Relaxed structures from a DFT study of Mn on Si's site in HfSiO4 (I41/amd)

They can include metastable forms and reference structures, such as a clean host or a free molecule. Learned potentials proposed many of the starting structures, and made any amorphous part.

A periodic cell (Hf16MnO64Si15, charge +3), relaxed in r2SCAN with forces of up to 0.30 eV/Å left:
96
Lattice="6.5812 -6.5812 5.9708 6.5812 6.5812 5.9708 -6.5812 -6.5812 5.9708" pbc="T T T"
O -1.209 -1.634 2.637
O 1.21 -1.631 2.637
Si 0 -1.629 3.73
Hf 3.425 1.645 3.741
O 3.298 -2.867 4.147
O 3.29 -0.423 4.147
O 0.001 -2.834 4.817
O -0.001 -0.353 4.752
Hf 0 -4.936 5.223
Si 3.29 -1.646 5.225
O -2.102 -4.935 5.632
O 2.103 -4.937 5.631
O 2.079 1.646 5.607
O 4.521 1.646 5.638
O -4.585 -4.937 5.701
O 4.585 -4.934 5.699
O 2.069 -1.638 6.303
O 4.514 -1.648 6.304
Si -3.307 -4.936 6.72
Si 3.307 -4.936 6.719
Hf 0 -1.667 6.73
Hf 6.583 -1.509 6.708
Si 3.291 1.645 6.708
Hf 6.583 4.801 6.708
O 0.001 -6.151 7.119
O 0.001 -3.722 7.118
O 6.581 0.455 7.131
O 6.582 2.837 7.133
O 6.574 -6.192 7.198
O 6.588 -3.674 7.212
O -3.299 -6.147 7.811
O 3.301 -6.146 7.812
O -3.303 -3.726 7.813
O 3.301 -3.727 7.813
O 3.291 0.432 7.789
O 3.292 2.858 7.79
Hf -3.28 -8.238 8.209
Hf 3.28 -8.238 8.212
Si 0 -4.936 8.184
Mn 6.582 -4.937 8.21
Hf 3.28 -1.635 8.211
Si 6.582 1.645 8.236
O -1.214 -8.227 8.631
O 1.214 -8.227 8.63
O 5.372 -1.656 8.608
O 7.792 -1.654 8.609
O -1.213 -1.647 8.63
O 1.214 -1.647 8.63
O 7.841 -4.953 9.215
O 5.323 -4.939 9.215
O -1.19 -4.936 9.289
O 1.191 -4.937 9.288
O 5.367 1.644 9.301
O 7.796 1.644 9.302
Si 0 -8.228 9.711
Hf 3.156 -4.936 9.715
Si 6.582 -1.663 9.701
Si 0 -1.646 9.711
Hf 3.313 1.645 9.691
Hf 9.85 1.646 9.687
O 3.284 -9.449 10.117
O 3.293 -7.004 10.117
O 3.293 -2.868 10.117
O 9.87 -2.868 10.116
O 3.284 -0.423 10.117
O 9.88 -0.423 10.118
O 6.583 -2.942 10.718
O -0.001 -9.439 10.814
O 0 -6.997 10.781
O 0 -2.876 10.781
O 6.581 -0.459 10.79
O 0 -0.434 10.812
Hf 0.001 -11.518 11.042
Si 3.292 -8.227 11.195
Hf 0.002 -4.936 11.198
Si 3.292 -1.645 11.195
Si 9.871 -1.645 11.196
Hf 6.581 -4.937 11.349
O 2.061 -4.936 11.61
O 4.504 -4.936 11.579
O 2.067 -8.229 12.273
O 4.514 -8.221 12.273
O 4.513 -1.653 12.274
O 8.65 -1.653 12.274
O 2.068 -1.643 12.274
O 11.095 -1.645 12.274
Si 3.291 -4.936 12.68
Hf 6.581 -1.625 12.702
O 6.582 -6.153 13.11
O 6.582 -3.72 13.109
O 3.291 -6.15 13.76
O 3.291 -3.723 13.76
Hf 3.302 -8.215 14.179
Si 6.582 -4.936 14.181
O 5.365 -4.936 15.253
O 7.799 -4.936 15.253

A periodic cell (Hf16MnO64Si15, charge +3, atomic moments summing to 1.8 μB), relaxed in r2SCAN with forces of up to 0.17 eV/Å left:
96
Lattice="6.5812 -6.5812 5.9708 6.5812 6.5812 5.9708 -6.5812 -6.5812 5.9708" pbc="T T T"
O -1.213 -1.638 2.646
O 1.213 -1.636 2.645
Si 0 -1.636 3.734
Hf 3.394 1.645 3.734
O 3.297 -2.865 4.146
O 3.291 -0.421 4.146
O 0.001 -2.85 4.816
O -0.001 -0.387 4.783
Hf 0.001 -4.937 5.225
Si 3.292 -1.645 5.224
O -2.087 -4.936 5.633
O 2.088 -4.936 5.633
O 2.079 1.645 5.615
O 4.52 1.645 5.641
O -4.551 -4.937 5.668
O 4.551 -4.934 5.669
O 2.071 -1.639 6.302
O 4.515 -1.647 6.303
Si -3.3 -4.936 6.716
Si 3.301 -4.936 6.716
Hf 0 -1.656 6.719
Hf 6.581 -1.543 6.716
Si 3.291 1.645 6.712
Hf 6.581 4.834 6.716
O 0 -6.156 7.125
O 6.578 -6.181 7.145
O 0 -3.718 7.124
O 6.582 0.449 7.131
O 6.582 2.842 7.132
O 6.585 -3.688 7.152
O -3.296 -6.149 7.804
O 3.298 -6.149 7.804
O -3.299 -3.724 7.805
O 3.298 -3.723 7.805
O 3.291 0.428 7.791
O 3.291 2.861 7.792
Hf -3.286 -8.23 8.21
Hf 3.287 -8.231 8.209
Si 0.001 -4.936 8.19
Mn 6.582 -4.937 8.21
Hf 3.287 -1.641 8.21
Si 6.582 1.645 8.231
O -1.216 -8.228 8.629
O 1.217 -8.227 8.629
O 5.369 -1.652 8.616
O 7.795 -1.65 8.616
O -1.216 -1.646 8.629
O 1.217 -1.646 8.629
O -1.196 -4.936 9.288
O 1.197 -4.936 9.289
O 5.335 -4.939 9.272
O 7.829 -4.945 9.271
O 5.363 1.644 9.296
O 7.801 1.644 9.296
Si 0 -8.227 9.709
Hf 3.189 -4.936 9.703
Si 6.582 -1.656 9.704
Si 0 -1.646 9.709
Hf 3.3 1.645 9.7
Hf 9.864 1.645 9.702
O 3.284 -9.446 10.117
O 3.292 -7.002 10.118
O 3.292 -2.87 10.117
O 9.871 -2.87 10.117
O 3.284 -0.426 10.118
O 9.88 -0.426 10.118
O 6.582 -2.908 10.75
O 0 -9.438 10.806
O 0 -6.997 10.78
O 0.001 -2.875 10.78
O 0.001 -0.434 10.805
O 6.581 -0.444 10.788
Hf -0.001 -11.517 11.104
Si 3.29 -8.226 11.196
Hf -0.001 -4.936 11.195
Si 3.29 -1.647 11.196
Si 9.873 -1.647 11.195
Hf 6.582 -4.937 11.287
O 2.062 -4.936 11.611
O 4.502 -4.936 11.586
O 2.067 -8.227 12.274
O 4.51 -8.221 12.274
O 4.511 -1.654 12.273
O 8.652 -1.653 12.273
O 2.066 -1.645 12.274
O 11.097 -1.645 12.273
Si 3.291 -4.936 12.682
Hf 6.582 -1.637 12.69
O 6.582 -6.152 13.104
O 6.582 -3.722 13.103
O 3.291 -6.152 13.761
O 3.291 -3.72 13.762
Hf 3.295 -8.223 14.182
Si 6.582 -4.936 14.181
O 5.367 -4.936 15.258
O 7.797 -4.936 15.258

A periodic cell (Hf16MnO64Si15, charge +1, atomic moments summing to 1.9 μB), relaxed in r2SCAN with forces of up to 0.20 eV/Å left:
96
Lattice="6.5812 -6.5812 5.9708 6.5812 6.5812 5.9708 -6.5812 -6.5812 5.9708" pbc="T T T"
O -1.213 -1.64 2.646
O 1.215 -1.639 2.647
Si 0 -1.64 3.733
Hf 3.36 1.645 3.738
O 3.293 -2.863 4.146
O 3.296 -0.424 4.146
O 0.001 -2.858 4.811
O -0.002 -0.411 4.803
Hf 0 -4.937 5.225
Si 3.292 -1.645 5.224
O -4.526 -4.935 5.648
O -2.079 -4.936 5.637
O 2.079 -4.937 5.638
O 4.527 -4.935 5.649
O 2.08 1.645 5.633
O 4.517 1.645 5.643
O 2.073 -1.643 6.303
O 4.512 -1.642 6.303
Si -3.296 -4.937 6.717
Si 3.296 -4.936 6.717
Hf 0 -1.653 6.716
Hf 6.581 -1.577 6.712
Si 3.293 1.645 6.72
Hf 6.581 4.868 6.712
O 0.001 -6.154 7.127
O 6.581 -6.181 7.09
O 0 -3.719 7.126
O 6.583 -3.689 7.096
O 6.582 0.442 7.13
O 6.583 2.849 7.131
O -3.294 -6.151 7.802
O 3.296 -6.15 7.803
O -3.298 -3.724 7.804
O 3.295 -3.722 7.803
O 3.293 0.428 7.797
O 3.294 2.862 7.798
Hf -3.287 -8.229 8.21
Hf 3.289 -8.229 8.21
Si 0.001 -4.937 8.196
Mn 6.582 -4.937 8.21
Hf 3.289 -1.643 8.21
Si 6.582 1.645 8.224
O -1.216 -8.226 8.623
O 1.217 -8.225 8.623
O -1.216 -1.649 8.623
O 1.217 -1.649 8.623
O 5.367 -1.65 8.618
O 7.795 -1.649 8.617
O -1.203 -4.936 9.289
O 1.204 -4.936 9.29
O 5.336 -4.936 9.327
O 7.828 -4.945 9.328
O 5.364 1.644 9.294
O 7.799 1.644 9.294
Si 0 -8.225 9.701
Hf 3.223 -4.936 9.707
Si 6.581 -1.651 9.703
Si 0 -1.649 9.701
Hf 3.298 1.645 9.704
Hf 9.866 1.645 9.705
O 3.29 -9.444 10.116
O 3.288 -7.005 10.118
O 3.287 -2.867 10.117
O 9.875 -2.867 10.117
O 3.288 -0.428 10.117
O 9.875 -0.428 10.116
O 0 -9.438 10.787
O 0 -7 10.778
O 0.001 -2.873 10.778
O 6.584 -2.883 10.77
O 0 -0.435 10.786
O 6.581 -0.435 10.783
Hf 0 -11.517 11.139
Si 3.291 -8.227 11.196
Hf -0.001 -4.936 11.195
Si 3.291 -1.646 11.196
Si 9.873 -1.646 11.195
Hf 6.582 -4.937 11.252
O 2.064 -4.936 11.613
O 4.502 -4.937 11.604
O 2.07 -8.223 12.274
O 4.508 -8.226 12.275
O 2.069 -1.65 12.274
O 4.509 -1.649 12.274
O 8.655 -1.648 12.275
O 11.094 -1.65 12.273
Si 3.288 -4.936 12.69
Hf 6.582 -1.639 12.686
O 6.582 -6.152 13.103
O 6.582 -3.721 13.103
O 3.288 -6.153 13.768
O 3.288 -3.72 13.769
Hf 3.293 -8.225 14.182
Si 6.582 -4.937 14.181
O 5.366 -4.937 15.258
O 7.797 -4.936 15.259

A periodic cell (Hf16MnO64Si15, charge -1, atomic moments summing to 3.8 μB), relaxed in r2SCAN with forces of up to 0.33 eV/Å left:
96
Lattice="6.5812 -6.5812 5.9708 6.5812 6.5812 5.9708 -6.5812 -6.5812 5.9708" pbc="T T T"
O 1.199 -1.595 2.633
O -1.23 -1.64 2.669
Si -0.002 -1.634 3.729
Hf 3.265 1.665 3.771
O 3.275 -2.843 4.134
O 3.287 -0.418 4.158
O 0.008 -2.868 4.794
O 0.058 -0.453 4.844
Hf 0 -4.936 5.224
Si 3.297 -1.64 5.225
O -4.483 -4.994 5.606
O 4.484 -4.879 5.605
O -2.068 -4.944 5.656
O 2.069 -4.929 5.654
O 2.088 1.625 5.724
O 4.521 1.649 5.654
O 2.094 -1.663 6.316
O 4.519 -1.651 6.293
Si -3.303 -4.934 6.721
Si 3.303 -4.939 6.72
Hf 6.604 -1.671 6.677
Hf 0.012 -1.648 6.704
Hf 6.562 4.961 6.677
Si 3.322 1.637 6.752
O 6.378 -6.206 6.919
O 6.783 -3.666 6.919
O -0.003 -6.149 7.121
O 0.004 -3.723 7.121
O 6.587 0.426 7.139
O 6.575 2.864 7.139
O 3.297 -6.167 7.78
O -3.341 -6.135 7.817
O -3.296 -3.706 7.78
O 3.341 -3.739 7.817
O 3.34 0.412 7.819
O 3.317 2.856 7.825
Hf -3.309 -8.209 8.21
Hf 3.292 -8.226 8.212
Si 0 -4.936 8.208
Mn 6.582 -4.937 8.21
Hf 3.309 -1.664 8.21
Si 6.582 1.645 8.212
O -1.233 -8.177 8.602
O 1.212 -8.2 8.595
O -1.211 -1.673 8.595
O 1.233 -1.695 8.601
O 5.383 -1.696 8.603
O 7.812 -1.652 8.641
O -1.219 -4.931 9.282
O 1.219 -4.943 9.281
O 5.368 1.641 9.298
O 7.795 1.648 9.299
O 5.311 -5.139 9.501
O 7.851 -4.734 9.502
Si -0.008 -8.196 9.667
Hf 3.316 -4.957 9.746
Si 0.009 -1.677 9.667
Si 6.584 -1.658 9.7
Hf 3.293 1.633 9.717
Hf 9.869 1.658 9.713
O 3.282 -9.455 10.131
O 3.256 -7.026 10.113
O 3.296 -2.873 10.127
O 9.909 -2.845 10.112
O 3.309 -0.448 10.104
O 9.882 -0.418 10.131
O -0.02 -9.43 10.696
O 0.02 -0.443 10.696
O 0.003 -6.997 10.765
O -0.004 -2.876 10.765
O 6.524 -2.839 10.815
O 6.574 -0.424 10.766
Hf 0.002 -11.518 11.177
Si 3.294 -8.229 11.195
Hf 0.002 -4.937 11.197
Hf 6.581 -4.937 11.214
Si 3.285 -1.651 11.195
Si 9.87 -1.643 11.196
O 2.061 -4.94 11.626
O 4.494 -4.916 11.696
O 2.09 -8.192 12.278
O 4.52 -8.218 12.259
O 8.644 -1.655 12.26
O 11.072 -1.682 12.279
O 2.064 -1.641 12.263
O 4.488 -1.628 12.286
Si 3.26 -4.928 12.724
Hf 6.569 -1.644 12.676
O 6.586 -6.166 13.121
O 6.579 -3.707 13.121
O 3.264 -6.148 13.796
O 3.242 -3.703 13.789
Hf 3.29 -8.227 14.178
Si 6.581 -4.936 14.181
O 5.352 -4.933 15.241
O 7.811 -4.94 15.24

A periodic cell (Hf16MnO64Si15, charge -3, atomic moments summing to 2.1 μB), relaxed in r2SCAN with forces of up to 0.13 eV/Å left:
96
Lattice="6.5812 -6.5812 5.9708 6.5812 6.5812 5.9708 -6.5812 -6.5812 5.9708" pbc="T T T"
O -1.191 -1.608 2.627
O 1.233 -1.633 2.683
Si -0.001 -1.627 3.726
Hf 3.227 1.625 3.773
O 3.342 -0.446 4.147
O 3.307 -2.883 4.176
O -0.007 -2.87 4.79
O -0.083 -0.463 4.859
Hf 0.001 -4.935 5.223
Si 3.29 -1.648 5.225
O 4.472 -5.02 5.591
O -4.467 -4.85 5.587
O -2.065 -4.927 5.66
O 2.067 -4.944 5.659
O 4.526 1.64 5.656
O 2.094 1.683 5.756
O 2.054 -1.631 6.274
O 4.491 -1.596 6.304
Si -3.308 -4.935 6.723
Si 3.308 -4.937 6.724
Hf 6.562 -1.709 6.676
Hf -0.018 -1.648 6.708
Hf 6.604 4.99 6.672
Si 3.336 1.657 6.764
O 6.835 -6.217 6.859
O 6.357 -3.665 6.878
O 0.003 -6.143 7.116
O 0 -3.728 7.117
O 6.574 0.425 7.14
O 6.592 2.862 7.141
O -3.303 -6.17 7.766
O 3.327 -6.128 7.823
O -3.337 -3.747 7.823
O 3.302 -3.704 7.768
O 3.328 0.442 7.835
O 3.356 2.875 7.829
Hf -3.292 -8.225 8.21
Hf 3.318 -8.2 8.211
Mn 6.539 -4.978 8.21
Si 0 -4.936 8.212
Hf 3.293 -1.647 8.211
Si 6.582 1.643 8.209
O -1.202 -8.188 8.584
O 1.231 -8.16 8.591
O -1.228 -1.712 8.588
O 1.205 -1.683 8.584
O 7.771 -1.691 8.599
O 5.348 -1.657 8.654
O -1.219 -4.945 9.28
O 1.217 -4.927 9.281
O 5.374 1.646 9.303
O 7.789 1.643 9.304
O 7.852 -5.161 9.542
O 5.302 -4.682 9.56
Si 0.013 -8.181 9.655
Si -0.012 -1.691 9.654
Si 6.582 -1.662 9.698
Hf 9.869 1.626 9.709
Hf 3.296 1.664 9.71
Hf 3.347 -4.915 9.751
O 3.317 -9.421 10.108
O 3.301 -6.993 10.139
O 9.866 -2.879 10.139
O 3.238 -2.844 10.116
O 9.848 -0.45 10.111
O 3.277 -0.407 10.148
O 0.036 -9.424 10.663
O -0.037 -0.449 10.661
O -0.006 -6.993 10.764
O 0.006 -2.881 10.763
O 6.668 -2.823 10.833
O 6.591 -0.42 10.761
Hf 0.003 -11.515 11.197
Si 3.285 -8.22 11.195
Hf -0.001 -4.938 11.197
Hf 6.584 -4.933 11.194
Si 9.88 -1.653 11.196
Si 3.294 -1.644 11.195
O 2.056 -4.93 11.627
O 4.488 -4.972 11.732
O 4.53 -1.66 12.244
O 4.488 -8.252 12.28
O 2.058 -8.235 12.251
O 2.093 -1.7 12.273
O 8.679 -1.621 12.282
O 11.107 -1.637 12.253
Si 3.245 -4.948 12.737
Hf 6.601 -1.641 12.681
O 6.582 -6.165 13.125
O 6.585 -3.706 13.126
O 3.223 -6.166 13.802
O 3.253 -3.732 13.807
Hf 3.263 -8.254 14.18
Si 6.582 -4.936 14.181
O 5.353 -4.938 15.237
O 7.812 -4.935 15.237

A periodic cell (Hf16MnO64Si15, charge -3, atomic moments summing to 3.9 μB), relaxed in r2SCAN with forces of up to 0.40 eV/Å left:
96
Lattice="6.5812 -6.5812 5.9708 6.5812 6.5812 5.9708 -6.5812 -6.5812 5.9708" pbc="T T T"
O -1.211 -1.617 2.655
O 1.216 -1.623 2.66
Si 0.001 -1.63 3.725
Hf 3.254 1.645 3.791
O 3.296 -2.865 4.161
O 3.315 -0.432 4.157
O -0.001 -2.864 4.797
O -0.003 -0.451 4.845
Hf 0 -4.935 5.22
Si 3.293 -1.645 5.225
O -4.479 -4.93 5.601
O 4.484 -4.939 5.604
O -2.07 -4.934 5.653
O 2.073 -4.936 5.651
O 4.528 1.644 5.664
O 2.09 1.649 5.781
O 2.072 -1.644 6.289
O 4.505 -1.624 6.293
Si -3.304 -4.935 6.724
Si 3.305 -4.935 6.724
Hf 6.584 -1.682 6.659
Hf -0.002 -1.647 6.701
Hf 6.583 4.963 6.657
O 6.603 -6.271 6.846
Si 3.339 1.646 6.774
O 6.579 -3.611 6.859
O 0 -6.143 7.111
O 0.003 -3.729 7.112
O 6.582 0.429 7.144
O 6.58 2.857 7.144
O -3.314 -6.152 7.788
O 3.317 -6.147 7.794
O -3.316 -3.724 7.794
O 3.31 -3.721 7.791
O 3.35 0.427 7.838
O 3.353 2.864 7.838
Hf -3.306 -8.214 8.21
Hf 3.308 -8.21 8.213
Mn 6.571 -4.955 8.211
Si 0 -4.936 8.206
Hf 3.306 -1.659 8.21
Si 6.582 1.643 8.214
O -1.218 -8.165 8.581
O 1.219 -8.163 8.582
O -1.22 -1.71 8.579
O 1.217 -1.706 8.579
O 5.366 -1.669 8.632
O 7.794 -1.67 8.628
O -1.213 -4.936 9.277
O 1.211 -4.938 9.278
O 5.373 1.642 9.306
O 7.79 1.645 9.308
Si 0.001 -8.179 9.646
O 5.249 -4.918 9.571
O 7.908 -4.94 9.566
Si -0.002 -1.695 9.643
Si 6.581 -1.658 9.697
Hf 3.295 1.648 9.715
Hf 9.868 1.644 9.712
Hf 3.322 -4.937 9.768
O 3.293 -9.444 10.128
O 3.271 -7.012 10.13
O 3.265 -2.858 10.126
O 9.894 -2.858 10.127
O 3.289 -0.426 10.133
O 9.872 -0.429 10.129
O 0.001 -9.427 10.64
O -0.006 -0.446 10.635
O -0.003 -6.991 10.756
O 0.001 -2.884 10.753
O 6.587 -2.836 10.819
O 6.582 -0.426 10.77
Hf 0.004 -11.518 11.193
Si 3.291 -8.226 11.195
Hf 0.001 -4.939 11.2
Hf 6.58 -4.934 11.198
Si 3.29 -1.648 11.195
Si 9.874 -1.647 11.196
O 2.053 -4.933 11.636
O 4.492 -4.939 11.756
O 2.077 -8.208 12.261
O 4.509 -8.229 12.261
O 2.079 -1.673 12.263
O 11.087 -1.666 12.262
O 4.511 -1.649 12.259
O 8.657 -1.644 12.264
Si 3.241 -4.938 12.747
Hf 6.583 -1.643 12.676
O 6.583 -6.17 13.129
O 6.583 -3.703 13.129
O 3.227 -6.158 13.81
O 3.229 -3.719 13.811
Hf 3.273 -8.242 14.177
Si 6.581 -4.937 14.182
O 5.347 -4.936 15.234
O 7.816 -4.937 15.234

A periodic cell (Hf16MnO64Si15, charge -2, atomic moments summing to 4.6 μB), relaxed in r2SCAN with forces of up to 0.23 eV/Å left:
96
Lattice="6.5812 -6.5812 5.9708 6.5812 6.5812 5.9708 -6.5812 -6.5812 5.9708" pbc="T T T"
O -1.222 -1.619 2.658
O 1.221 -1.617 2.655
Si 0 -1.631 3.721
Hf 3.261 1.646 3.807
O 3.29 -2.86 4.152
O 3.312 -0.436 4.151
O 0.001 -2.866 4.79
O 0.003 -0.454 4.841
Hf 0.001 -4.937 5.225
Si 3.292 -1.644 5.224
O -4.482 -4.939 5.608
O 4.483 -4.933 5.609
O -2.07 -4.938 5.659
O 2.07 -4.935 5.66
O 4.53 1.645 5.672
O 2.091 1.644 5.787
O 2.077 -1.647 6.296
O 4.5 -1.625 6.299
Hf 6.581 -1.676 6.643
Hf 6.581 4.965 6.642
Si -3.305 -4.937 6.728
Si 3.305 -4.937 6.729
Hf 0.001 -1.648 6.697
Si 3.339 1.645 6.778
O 6.578 -6.263 6.852
O 6.587 -3.611 6.853
O 0.001 -6.146 7.112
O -0.001 -3.726 7.112
O 6.582 0.43 7.144
O 6.583 2.86 7.144
O -3.319 -6.157 7.794
O 3.318 -6.159 7.791
O -3.318 -3.714 7.791
O 3.319 -3.716 7.795
O 3.352 0.419 7.84
O 3.351 2.869 7.842
Hf -3.305 -8.212 8.211
Hf 3.305 -8.213 8.208
Si 0 -4.936 8.206
Mn 6.581 -4.938 8.21
Hf 3.306 -1.661 8.21
Si 6.581 1.645 8.214
O -1.225 -8.166 8.579
O 1.225 -8.167 8.579
O -1.224 -1.706 8.578
O 1.226 -1.707 8.58
O 5.361 -1.674 8.626
O 7.804 -1.673 8.629
O -1.215 -4.937 9.275
O 1.216 -4.936 9.276
O 5.372 1.646 9.308
O 7.791 1.644 9.308
Si 0 -8.179 9.642
O 5.255 -4.94 9.568
O 7.908 -4.932 9.568
Si 0 -1.694 9.642
Si 6.582 -1.66 9.692
Hf 3.293 1.645 9.722
Hf 9.871 1.645 9.726
Hf 3.321 -4.936 9.776
O 3.29 -9.442 10.125
O 3.267 -7.019 10.12
O 3.27 -2.854 10.121
O 9.897 -2.854 10.119
O 3.292 -0.432 10.123
O 9.874 -0.43 10.126
O 0 -9.426 10.633
O 0.001 -0.446 10.633
O 0.001 -6.988 10.749
O 0 -2.885 10.748
O 6.579 -2.837 10.811
O 6.58 -0.425 10.761
Hf -0.001 -11.518 11.181
Si 3.289 -8.225 11.195
Hf -0.001 -4.936 11.195
Hf 6.582 -4.936 11.21
Si 3.29 -1.647 11.196
Si 9.874 -1.647 11.195
O 2.051 -4.937 11.642
O 4.49 -4.936 11.758
O 2.083 -8.203 12.272
O 4.506 -8.225 12.266
O 2.082 -1.667 12.27
O 11.081 -1.67 12.271
O 4.505 -1.645 12.268
O 8.657 -1.647 12.265
Si 3.243 -4.936 12.749
Hf 6.582 -1.644 12.667
O 6.582 -6.174 13.13
O 6.581 -3.698 13.131
O 3.23 -6.161 13.813
O 3.229 -3.711 13.812
Hf 3.277 -8.241 14.183
Si 6.582 -4.936 14.181
O 5.343 -4.936 15.231
O 7.819 -4.936 15.232

A periodic cell (Hf16MnO64Si15, atomic moments summing to 2.9 μB), relaxed in r2SCAN with forces of up to 0.17 eV/Å left:
96
Lattice="6.5812 -6.5812 5.9708 6.5812 6.5812 5.9708 -6.5812 -6.5812 5.9708" pbc="T T T"
O -1.211 -1.618 2.645
O 1.212 -1.618 2.646
Si 0 -1.634 3.731
Hf 3.309 1.644 3.757
O 3.288 -2.858 4.145
O 3.297 -0.426 4.151
O 0 -2.864 4.799
O 0 -0.438 4.832
Hf 0 -4.936 5.224
Si 3.292 -1.645 5.225
O -4.499 -4.936 5.619
O 2.074 -4.937 5.65
O 4.499 -4.937 5.617
O 4.521 1.645 5.646
O -2.073 -4.936 5.651
O 2.089 1.645 5.687
O 2.079 -1.65 6.305
O 4.511 -1.641 6.299
Si -3.302 -4.937 6.719
Si 3.302 -4.936 6.718
Hf 0 -1.65 6.708
Hf 6.583 -1.626 6.691
Si 3.313 1.645 6.739
Hf 6.583 4.916 6.691
O 6.582 -6.168 6.97
O 6.581 -3.704 6.971
O 0.001 -6.151 7.122
O 0.001 -3.721 7.122
O 6.581 0.431 7.138
O 6.581 2.859 7.138
O -3.318 -6.149 7.803
O 3.319 -6.148 7.804
O -3.318 -3.725 7.805
O 3.319 -3.726 7.804
O 3.318 0.425 7.811
O 3.318 2.864 7.811
Hf -3.294 -8.224 8.21
Hf 3.294 -8.224 8.212
Si 0 -4.936 8.201
Mn 6.582 -4.936 8.21
Hf 3.294 -1.649 8.21
Si 6.582 1.645 8.219
O -1.22 -8.2 8.609
O 1.22 -8.199 8.609
O -1.22 -1.673 8.609
O 1.22 -1.673 8.609
O 5.37 -1.673 8.616
O 7.793 -1.674 8.617
O -1.213 -4.937 9.283
O 1.214 -4.936 9.282
O 5.366 1.645 9.298
O 7.796 1.645 9.299
O 5.35 -4.937 9.449
O 7.813 -4.938 9.45
Si 0 -8.205 9.68
Hf 3.272 -4.937 9.732
Si 0 -1.668 9.681
Si 6.581 -1.657 9.702
Hf 3.296 1.645 9.713
Hf 9.867 1.646 9.709
O 3.295 -9.439 10.115
O 3.286 -7.007 10.121
O 3.286 -2.865 10.12
O 9.877 -2.865 10.121
O 3.295 -0.434 10.115
O 9.869 -0.434 10.115
O 0 -9.429 10.732
O 0 -0.444 10.733
O 0 -6.997 10.773
O 0 -2.876 10.773
O 6.582 -2.854 10.802
O 6.582 -0.429 10.77
Hf 0.002 -11.518 11.148
Si 3.29 -8.226 11.195
Hf 0.002 -4.937 11.197
Hf 6.58 -4.937 11.243
Si 3.29 -1.647 11.195
Si 9.874 -1.647 11.196
O 2.061 -4.936 11.618
O 4.494 -4.936 11.659
O 2.071 -8.222 12.269
O 4.504 -8.231 12.275
O 2.072 -1.651 12.27
O 11.092 -1.651 12.27
O 4.503 -1.642 12.275
O 8.661 -1.642 12.276
Si 3.269 -4.937 12.711
Hf 6.581 -1.641 12.68
O 6.582 -6.16 13.116
O 6.582 -3.712 13.116
O 3.264 -6.157 13.782
O 3.264 -3.716 13.782
Hf 3.287 -8.23 14.178
Si 6.581 -4.936 14.181
O 5.358 -4.936 15.247
O 7.806 -4.936 15.246

A periodic cell (Hf16MnO64Si15, charge +2, atomic moments summing to 1 μB), relaxed in r2SCAN with forces of up to 0.18 eV/Å left:
96
Lattice="6.5812 -6.5812 5.9708 6.5812 6.5812 5.9708 -6.5812 -6.5812 5.9708" pbc="T T T"
O -1.212 -1.639 2.643
O 1.213 -1.637 2.643
Si 0 -1.638 3.733
Hf 3.395 1.645 3.736
O 3.297 -2.865 4.146
O 3.291 -0.422 4.146
O 0.001 -2.849 4.816
O -0.001 -0.386 4.781
Hf 0.001 -4.937 5.225
Si 3.291 -1.645 5.224
O -2.088 -4.936 5.633
O 2.088 -4.936 5.633
O 2.08 1.645 5.616
O 4.52 1.645 5.641
O -4.551 -4.937 5.67
O 4.552 -4.935 5.671
O 2.071 -1.639 6.303
O 4.514 -1.647 6.303
Si -3.298 -4.937 6.717
Si 3.299 -4.936 6.717
Hf 0.001 -1.658 6.72
Hf 6.581 -1.542 6.715
Si 3.29 1.645 6.713
Hf 6.581 4.833 6.715
O 0 -6.154 7.123
O 6.579 -6.182 7.145
O 0.001 -3.719 7.123
O 6.582 0.45 7.131
O 6.582 2.841 7.132
O 6.584 -3.688 7.151
O -3.296 -6.149 7.806
O 3.298 -6.149 7.806
O -3.299 -3.725 7.807
O 3.298 -3.724 7.807
O 3.291 0.429 7.793
O 3.291 2.86 7.793
Hf -3.284 -8.233 8.21
Hf 3.285 -8.233 8.209
Si 0.001 -4.936 8.188
Mn 6.582 -4.937 8.21
Hf 3.285 -1.639 8.21
Si 6.582 1.645 8.232
O -1.215 -8.227 8.627
O 1.216 -8.227 8.627
O 5.369 -1.652 8.614
O 7.794 -1.651 8.613
O -1.215 -1.646 8.627
O 1.216 -1.646 8.627
O -1.195 -4.936 9.288
O 1.196 -4.936 9.289
O 5.335 -4.938 9.273
O 7.829 -4.944 9.272
O 5.364 1.644 9.297
O 7.8 1.644 9.297
Si 0 -8.228 9.708
Hf 3.188 -4.936 9.704
Si 6.582 -1.654 9.703
Si 0 -1.645 9.707
Hf 3.303 1.645 9.7
Hf 9.861 1.644 9.702
O 3.284 -9.446 10.117
O 3.292 -7.003 10.117
O 3.291 -2.869 10.117
O 9.871 -2.869 10.117
O 3.284 -0.426 10.117
O 9.88 -0.426 10.117
O 6.582 -2.908 10.748
O 0 -9.438 10.805
O 0 -6.998 10.78
O 0.001 -2.875 10.78
O 0.001 -0.434 10.804
O 6.581 -0.444 10.788
Hf -0.001 -11.517 11.101
Si 3.291 -8.227 11.196
Hf -0.001 -4.936 11.195
Si 3.291 -1.646 11.196
Si 9.872 -1.646 11.195
Hf 6.582 -4.937 11.29
O 2.062 -4.936 11.611
O 4.502 -4.936 11.586
O 2.068 -8.227 12.274
O 4.51 -8.221 12.274
O 4.511 -1.653 12.274
O 8.652 -1.653 12.274
O 2.067 -1.645 12.274
O 11.096 -1.645 12.274
Si 3.291 -4.936 12.683
Hf 6.582 -1.634 12.69
O 6.582 -6.152 13.104
O 6.582 -3.721 13.104
O 3.291 -6.151 13.763
O 3.29 -3.722 13.764
Hf 3.297 -8.221 14.182
Si 6.582 -4.936 14.181
O 5.366 -4.936 15.257
O 7.797 -4.936 15.258
